CS₁₄ in R3̄m, no. 166, under 1.5 GPa pressure / LDA / calculated lowest direct band-gap energy E_dir 1.853 eV
AlB2-type ScB₂ / r²SCAN / atomic volume 10.1 Å3/atom; vs expt.: volume = 10.08 Å³/atom (diffraction)
SrAu₂Zn₂ in P4/nmm, no. 129, constrained to the SrAu₂Al₂ lattice / r²SCAN / D(E) averaged from about 0.2 eV below to about 0.2 eV above EF 0.421 states/eV per atom
LiZrCoPb in P4₂/mmc, no. 131 / r²SCAN+rVV10 / atomic volume 16.4 Å3/atom
SnZnS₂ in P6₃mc, no. 186, constrained to the SnZnSe₂ lattice / r²SCAN+rVV10 / electron band mass 0.47 mₑ
Nb2Co2In in P4/mbm / optB88-vdW / calculated Eg 0.00 eV
TiRu₂MoN₄ in P3̄m1, no. 164, under 6 GPa pressure / r²SCAN / D(E) averaged from about 0.2 eV below to about 0.2 eV above EF 0.784 states/eV per atom
Zr₂Ni₄GaSb in P3̄m1, no. 164, -1% uniaxial strain parallel to [11̄00] / PBEsol / calculated Eg 0.00 eV